Computed values

Compound  Symmetry  Case  expt.  Functional  Result
SnSi5C6  P3m1  6 GPa  -  PBEsol  lattice constant a 3.128 Å; lattice constant c 15.43 Å; density 4.205 g/cm³; mean distance to the nearest neighbour 1.880 Å; shortest distance from C to its first shell of neighbours 1.825 Å; longest distance from C to its first shell of neighbours 2.033 Å
double perovskite NbYBa2O6  -  -  a = 8.436 Å, density = 6.11 g/cm³  PBEsol  lattice constant a 8.406 Å; density 6.178 g/cm³; mean distance to the nearest neighbour 2.208 Å; shortest distance from Ba to its first shell of neighbours 2.974 Å; longest distance from Ba to its first shell of neighbours 2.974 Å
Hf2SnSrO6  P4/mmm  4 GPa  -  PBEsol  lattice constant a 4.083 Å; lattice constant c 8.171 Å; density 8.036 g/cm³; mean distance to the nearest neighbour 2.208 Å; shortest distance from Hf to its first shell of neighbours 2.042 Å; longest distance from Hf to its first shell of neighbours 2.044 Å
O3-NaRhO2  R-3m  -1.5% biaxial strain in the (0001) plane  unstrained NaRhO2 (R-3m): a = 3.097, c = 15.527 Å (diffraction)  PBEsol  lattice constant a 3.075 Å; lattice constant c 15.45 Å; density 6.218 g/cm³; mean distance to the nearest neighbour 2.127 Å; shortest distance from Na to its first shell of neighbours 2.356 Å; longest distance from Na to its first shell of neighbours 2.356 Å